First-principles data

Ga6P2As3Sb (space group Cm, #8), (010) face, film thickness 17.9 Å / HSE06 / theoretical smallest direct gap: 1.577 eV
MgSc3Ir2 (space group P4/mmm) / HSE06 (remark: doubtful: it includes the strain energy of another functional's geometry) / heat of formation: -0.87 eV per atom
NiCu3Al6 intermetallic (space group P3m1, #156) / EAM (force field) / cell volume per atom: 15.9 Å³/atom
MgBi4O8 (space group P1), Se substituting for Bi (site 3 of 4), 1 in 8 / PBEsol / theoretical maximum bandgap in the neighbourhood of the Fermi energy: 1.485 eV / theoretical occupied-unoccupied gap: 0.000 eV
PdCuAsO (space group P4/nmm), (100) surface, 5.8 Å film / PBEsol / N(E) within ~0.2 eV of E_F: 0.709 states/eV per atom
HfNbInC (hafnium niobium indium carbide) (space group P-3m1, #164) / r²SCAN+SOC / N(E) within ~0.4 eV of E_F: 0.324 states/eV per atom
hafnium diantimonide (space group I4/mcm, #140), (101) face, film thickness 9.0 Å / PET-OMat-S (machine-learned potential) / surface energy σ: 0.58 J m⁻²
Hf3Zr2Se6Te4 (space group P3m1, #156) / r²SCAN+D3(BJ) / unit-cell edge length a: 3.840 angstrom / lattice constant c: 32.23 angstrom
MnFeSi2 (space group P21) / r²SCAN / N(E) within ~0.2 eV of E_F: 0.482 states/eV per atom / degree of spin polarisation around E_F: -73.40 % / max. atomic spin moment m_s: 1.968 Bohr magnetons
SrPd2Ga3 intermetallic (space group P6/mmm, #191), neutral vacant Sr site, 36-atom cell, μ_i = μ_i(pure element) / PBEsol / defect formation energy: 3.30 eV
Sc2PdAg intermetallic (space group P4/mmm, #123), (110) face, film thickness 14.1 Å / LDA / work function φ: 3.77 eV
Cd3Hg2Te5 (space group Cm), neutral Cd interstitial, 30-atom cell, from the pure elements / r²SCAN+D3(BJ)+SOC (remark: doubtful: it includes the strain energy of another functional's geometry) / defect formation energy: 0.64 eV
CdZn2Se2Te (space group Cm, #8), S substitutional on Se (next to 4 Zn), 1 out of 12 / PBEsol / energy of substitution: -0.16 eV
Sr3OsO6 (strontium osmium oxide) (space group P-1, #2), neutral vacant Sr site (5-fold site), 30-atom cell, μ_i = μ_i(pure element) / MACE-MPA-0 (machine-learned potential) (remark: doubtful: the cell, or its vacuum, may be too small for this result) / defect formation energy: 4.19 eV
NbSnS3Se (space group Pm, #6) / r²SCAN+rVV10 / N(E) within ~0.4 eV of E_F: 0.329 states/eV per atom
chalcopyrite copper indium diselenide, Au substitutional on Cu, 1 out of 8 / PET-OMAD-S (machine-learned potential) / energy of substitution: 0.70 eV
ScCu2Zn10 intermetallic (space group P-1, #2), neutral vacant Cu site, 26-atom supercell / r²SCAN / average displacement of first-nearest-neighbor atoms away from the defect site: -0.058 angstrom / largest displacement of a host atom: 0.101 angstrom
Ru3Ir2Ni intermetallic (space group P3m1, #156), (11-20) face, film thickness 5.4 Å / r²SCAN+rVV10 / work function φ: 4.76 eV
BaCuZnAl intermetallic (space group R3m, #160), Ge substitutional on Al, 1 out of 8 / PBEsol / N(E) within ~0.4 eV of E_F: 0.558 states/eV per atom
SnSSe (space group F-43m, #216), (110) face, film thickness 9.4 Å / mTASK / E_vac − E_CBM: 4.43 eV
rubidium calcium chloride (space group P4/mbm, #127), (101) face, film thickness 8.7 Å / HSE06 / ionization potential: 8.03 eV
Bi3TeSe3 (space group P21/m, #11), Mo substitutional on Bi (next to 4 Se and 2 Te), 1 out of 12 / r²SCAN / unit-cell edge length a: 9.195 angstrom / unit cell dimension b: 4.124 angstrom / lattice constant c: 12.02 angstrom / average distance from the dopant site to its 6 nearest neighbors: 2.771 angstrom / ΔV/V (per-atom volumes): -1.392 %
WC-type zirconium monotelluride / PBEsol / cell volume per atom: 23.3 Å³/atom [expt.: volume = 23.63 Å³/atom (diffraction)]
Sn2SeSC2N2F2 (space group Pmn21, #31) / r²SCAN+rVV10 / enthalpy of mixing ΔH_mix from the Pnma end members SnSCNF and SnSeCNF: 0.081 meV per atom